Computed values

Calculations on Pd14MnNb (space group P4/mmm) with r2SCAN + spin-orbit coupling yield a m_orb(Mn) for M ∥ c of 0.015 Bohr magnetons, an orbital magnetic moment of niobium with spins along the a axis of 0.002 Bohr magnetons and an orbital magnetic moment of manganese with spins along the a axis of 0.016 Bohr magnetons.

With r2SCAN with HSE06 band edges, we obtain for Cr_{Mg} in TiMg4N4 (space group P-1) (2i position, fractional coordinates 0.25, 0.74, 0.5) a PL band width W(300 K) for hole capture by the +1 state of 0.52 eV.

With r2SCAN with HSE06 band edges, we obtain for Sn_{Bi} in Bi6SeO12 (space group R-3) a PL band width W(300 K) for hole capture by the -1 state of 0.79 eV.

With r2SCAN, we obtain for Ca2PtGa6 (space group P-3m1) an electric field gradient (EFG) Vzz at platinum nuclei of -8.77 ×10²¹ V/m² and a Pt-site field-gradient asymmetry parameter of 0.00.

Calculations on BaTe2 (space group C2/m) with r2SCAN+rVV10 shifted to the HSE06 gap yield an α_direct at λ = 589 nm of 14 per μm.

With r2SCAN with HSE06 band edges, we obtain for Ba vacancy in BaAl(BO3)F2 (space group P-62c) (in the growth that favours it most) a defect formation energy ΔHD,q (q = +2, EF = EV) of 5.17 eV.

Calculations on Ba5Pd2In (space group I4/mcm) with r2SCAN yield an electric field gradient (EFG) Vzz at palladium nuclei of -6.49 ×10²¹ V/m², a Pd-site field-gradient asymmetry parameter of 0.26, an abs(CQ) for Pd of 104 MHz, a highest pure quadrupole resonance frequency of palladium of 30.7 MHz, an electric field gradient (EFG) Vzz at indium nuclei of -3.08 ×10²¹ V/m² and an In-site field-gradient asymmetry parameter of 0.00.

With r2SCAN + spin-orbit coupling, we obtain for MnRbTe2 (space group I-4m2) a m_orb(Mn) for M ∥ c of 0.056 Bohr magnetons, a m_orb(Te) for M ∥ c of 0.057 Bohr magnetons and an orbital magnetic moment of tellurium with spins along the a axis of 0.065 Bohr magnetons.

Calculations on Bi2SrBaO6 (space group P2_1) with r2SCAN + spin-orbit coupling (remark: The undoped crystal's own electrons and holes change the coefficient by 10 μV/K or more up to 10¹⁸ per cm³ at 600 K and up to 10¹⁹ at 900 K, and the second set's often at heavier doping and lower temperature too. Those values, of which some even have their sign reversed, hang on the gap, and on giving electrons and holes the same relaxation time. r2SCAN usually makes a gap too narrow. HSE06 gives these bands a gap of 1.01 eV) yield an intrinsic thermopower at room temperature with a scattering rate proportional to the density of states of -957 μV K⁻¹.

With r2SCAN with HSE06 band edges, we obtain for Mg_{Ho} in HoAl3B4O12 (space group R32) (at the allowed chemical potentials that minimize its formation energy) (remark: further charges may be stable) a ΔHf (EF = E_VBM + Eg/2) of -0.64 eV.

With r2SCAN+rVV10, we obtain for hexagonal InN(0001)A deposited on tetragonal TlInTe2(110) an interface dipole of 0.51 eV.

With r2SCAN + spin-orbit coupling, we obtain for Ru3MnSc4 (space group I4/mmm) a magnetocrystalline anisotropy energy per unit volume of 0.13 MJ/m³ and an anisotropy energy E_ani of 0.11 meV per magnetic atom.

With r2SCAN with HSE06 band edges, we obtain for Ba_{Au} in AuBaSF (space group Cmme) (at the allowed chemical potentials that minimize its formation energy) (remark: further charges may be stable) a ΔHf (EF = E_VBM + Eg/2) of 2.46 eV.

With r2SCAN, we obtain for In3Pt2RhY3 (space group P-62m) an electric field gradient (EFG) Vzz at platinum nuclei of 34.7 ×10²¹ V/m² and a Pt-site field-gradient asymmetry parameter of 0.00.

With r2SCAN + spin-orbit coupling, we obtain for Zn9Fe3Hf (space group C2/m) a μ_orb of Hf (spins ∥ [1 0 0.38]) of 0.002 Bohr magnetons and an orbital magnetic moment of hafnium with spins along the b axis of 0.021 Bohr magnetons.

With r2SCAN + spin-orbit coupling, we obtain for Fe14WSi (space group Cmmm) a magnetocrystalline anisotropy energy per unit volume of 0.48 MJ/m³, an anisotropy energy E_ani of 0.040 meV per magnetic atom, a μ₀H_K of 0.57 T, a magnetic hardness parameter √(K/(μ₀M_s²)) of 0.37 and a theoretical maximum energy product of 694 kJ/m³.

With r2SCAN + spin-orbit coupling, we obtain for Co5ZrY4 (space group P4/mmm) a magnetocrystalline anisotropy energy per unit volume of -0.050 MJ/m³ and an anisotropy energy E_ani of -0.012 meV per magnetic atom.

Calculations on n-type conduction in sulvanite (VCu3S4) with HSE06 + spin-orbit coupling yield a largest ratio of power factor to scattering time at room temperature of 15 ×10¹⁰ W/(m K² s), a largest ratio of power factor to scattering time at 600 K of 28 ×10¹⁰ W/(m K² s) and a largest ratio of power factor to scattering time at 900 K of 34 ×10¹⁰ W/(m K² s).

Calculations on AlPd14Fe (space group P4/mmm) with r2SCAN + spin-orbit coupling yield a magnetocrystalline anisotropy energy per unit volume of -0.36 MJ/m³ and an anisotropy energy E_ani of -0.53 meV per magnetic atom.

With r2SCAN + spin-orbit coupling, we obtain for Fe2Cu4Y2Sr4O15 (space group Fmmm) an orbital magnetic moment of iron with spins along the a axis of -0.001 Bohr magnetons and an orbital magnetic moment of iron with spins along the b axis of 0.013 Bohr magnetons.

With r2SCAN with HSE06 band edges, we obtain for Fe_{Hf} in HfOS (space group P2_13) an E_CBM - E(2-/3-) of 0.04 eV.

Calculations on Mn on Zr's site in Ca2ZrTiSi2O10 (space group P-1) (in the growth that favours it most) with r2SCAN with HSE06 band edges (remark: further charges may be stable) yield a defect formation energy ΔHD,q (q = +3, EF = EV) of -1.24 eV, a defect formation energy ΔHD,q (q = +2, EF = EV) of -1.36 eV, a defect formation energy ΔHD,q (q = +1, EF = EV) of -0.73 eV, a defect formation energy ΔHD,q (q = 0, EF = EV) of 0.54 eV and a defect formation energy ΔHD,q (q = -1, EF = EV) of 3.45 eV.

Calculations on ZnZr4Sc (space group P4/mmm) with r2SCAN yield a number of interstitial electrons per formula unit of 0.22.

With r2SCAN, we obtain for the 197Au Mössbauer effect in Al6ZnAu2 (space group Immm) an Au Mössbauer ΔEQ of -0.03 mm/s.

With r2SCAN+rVV10, we obtain for rhombohedral BaSnF6(11-20) deposited on trigonal BiPO4(10-10) a shortest film–substrate distance of 2.51 Å.

With r2SCAN + spin-orbit coupling, we obtain for Ru3MoV2 (space group P4/mmm) a magnetocrystalline anisotropy energy per unit volume of 0.093 MJ/m³ and an anisotropy energy E_ani of 0.024 meV per magnetic atom.

Calculations on La_{Ba} in Y2BaK7B15O30 (space group R32) (at the allowed chemical potentials that minimize its formation energy) with r2SCAN with HSE06 band edges yield a ΔHf (EF = E_VBM + Eg/2) of -0.55 eV.

Calculations on ScCuBaS3 (space group Cmcm) with GW (G₀W₀@r2SCAN) yield a calculated VBM–CBM gap of 2.08 eV. Experiment gives it an optical gap of 2.06 eV (at an unstated temperature, by diffuse reflectance, on a powder).

Calculations on the 197Au Mössbauer spectrum of Y2MnAuC (space group P4/mmm) with r2SCAN yield an Au Mössbauer ΔEQ of 0.95 mm/s, an electric field gradient (EFG) Vzz at gold nuclei of 8.99 ×10²¹ V/m² and an Au-site field-gradient asymmetry parameter of 0.00.

With r2SCAN+rVV10 with HSE06 band edges, we obtain for Mn_{Sb} in Sb2S3 (space group C2/m) (4i position, fractional coordinates 0.13, 0, 0.49) (remark: further charges may be stable) an E(1+/0) - E_VBM of 0.23 eV.

With r2SCAN + spin-orbit coupling, we obtain for Ir2Fe (space group C2/m) a μ_orb of Fe (spins ∥ [1 0 −0.14]) of 0.092 Bohr magnetons and an orbital magnetic moment of iron with spins along the b axis of 0.089 Bohr magnetons.

With r2SCAN + spin-orbit coupling, we obtain for AlMnZr2 (space group P4/mmm) a m_orb(Zr) for M ∥ c of -0.014 Bohr magnetons, a m_orb(Mn) for M ∥ c of -0.003 Bohr magnetons, an orbital magnetic moment of zirconium with spins along the a axis of -0.009 Bohr magnetons and an orbital magnetic moment of manganese with spins along the a axis of 0.002 Bohr magnetons.